DFT results

| Formula | Symmetry | System | Theory | Remark | Result | measured |
|---|---|---|---|---|---|---|
| tetragonal Mn9PtNi2 | P4/mmm | - | PET-OMat-S (machine-learned potential) | not the ground state | formation energy per atom -0.10 eV per atom | - |
| MnRuAs | P-62m | -3% biaxial strain in the (0001) plane, other dimensions held | MACE-MPA-0 (machine-learned potential) | - | strain energy 31.25 meV atom⁻¹; mean biaxial stress (tension positive) -12.02 GPa | - |
| trigonal RuCoNiAl6 | P3m1 | in the RuCoNiSi6 lattice | DFT-PBEsol | - | DOS within ~0.2 eV of EF 0.447 states/eV per atom | - |
| tetragonal Fe2Co2PtNi3 | P4mm | - | DFT-PBEsol | - | DOS within ~0.2 eV of EF 0.727 states/eV per atom; spin polarization near EF -52.51 %; maximum local spin moment 2.884 μ_B | - |
| willemite-II silicon nitride | I-43d | - | PW91 | - | formation energy per atom -1.17 eV per atom | Si3N4 (β, P63): formation enthalpy -827.8 kJ/mol |
| Li2HfMoO6 | R3 | - | PET-OMAD-S (machine-learned potential) | without LO-TO splitting | highest Γ-point phonon frequency 857 cm-1 | - |
| V4InC3 | P63/mmc | +4.5% biaxial strain in the (0001) plane | DFT-PBE | - | DOS within ~0.4 eV of EF 0.710 states/eV per atom; strain energy 55.50 meV atom⁻¹; mean biaxial stress (tension positive) 15.56 GPa | - |
| rhombohedral ordered Mg0.5Zn0.5O | R-3m | [0001] axis strained uniaxially by -2.25% | DFT-PBEsol | - | average lateral strain 0.563 % | - |
| monoclinic PbSn3O4 | Cm | - | rev-vdW-DF2 | - | formation energy per atom -1.31 eV per atom | - |
| gallium(III) phosphide | - | (001) in-plane biaxial strain of -3% | GFN1-xTB (tight binding) | - | atomic volume 21.8 Å³ per atom | unstrained GaP (F-43m): volume 20.24 Å³/atom (diffraction) |
| orthorhombic TaTiSi2 | Cmmm | - | RPBE | without LO-TO splitting | highest Γ-point phonon frequency 369 cm-1 | - |
| ScAuGa | P63mc | +1.6% biaxial strain in the (0001) plane | DFT-PBE | - | length of lattice vector a 4.522 Å; c 6.389 Å; crystal density 9.150 g/cm³; mean NN distance 2.746 Å; distance from gallium to the closest atom in its first coordination shell 2.618 Å; maximum distance from Ga to its first-shell neighbors 2.618 Å | - |
| fcc cobalt | - | - | DFT (r2SCAN) | - | net magnetization 1.83 μ_B/atom | saturation moment per atom 1.7 μB (fcc, bulk phase value) |
| orthorhombic ordered Mg0.8Cd0.2O | Immm | - | DFT-PBEsol | - | frequency of the lowest Γ-point optical mode (negative values denote imaginary frequencies) 105.2 cm-1; one-third of the trace of the high-frequency dielectric tensor 3.763; direction-averaged n(0) 1.940 | - |
| antimony sulfide | - | free-standing 2D crystal | PW91 | - | calculated direct gap Eg,dir 1.057 eV | - |
| ScInAl4N6 | Cm | - | DFT-PBE | - | distance from nitrogen to the closest atom in its first coordination shell 1.896 Å; maximum distance from N to its first-shell neighbors 2.217 Å | - |
| hexagonal RuNi5Cu | P-6m2 | - | DFT-PBE | - | crystal density 9.349 g/cm³; mean NN distance 2.508 Å; length of lattice vector a 2.557 Å; c 28.73 Å; mean bond length between the Ni site and its 12 nearest neighbours 2.536 Å | - |
| InGaS2 | R3m | - | r2SCAN+D3(BJ) | - | calculated bandgap energy 1.37 eV | - |
| Nb3MoS7Se | P3m1 | - | GFN1-xTB (tight binding) | - | atomic volume 16.7 Å³ per atom | - |
| tetragonal Fe6PtGa | P4/mmm | - | PET-OMat-S (machine-learned potential) | - | atomic volume 12.5 Å³ per atom | - |
| tetragonal Fe5B2Si | I4/mcm | ε = +1.5% along [001], all other strain components zero | DFT-PBE | - | DOS within ~0.4 eV of EF 0.824 states/eV per atom; spin polarization near EF -39.99 %; maximum local spin moment 2.165 μ_B; strain energy 1.736 meV atom⁻¹; uniaxial tensile stress (negative in compression) 4.210 GPa | - |
| orthorhombic Ga2BP3 | Imm2 | at 10 GPa | DFT-PBEsol | - | harmonic mean of the directional hole effective masses 0.252 m_e | - |
| hexagonal ordered W0.5Mo0.5S2 | P-6m2 | (0001) in-plane biaxial strain of +1.5% | PBE+D3(BJ) | - | atomic volume 17.8 Å³ per atom | - |
| hexagonal FeBC | P63mc | (11-20) in-plane biaxial strain of +0.5% | PET-OMat-S (machine-learned potential) | - | strain energy 0.474 meV atom⁻¹; mean biaxial stress (tension positive) 1.891 GPa | - |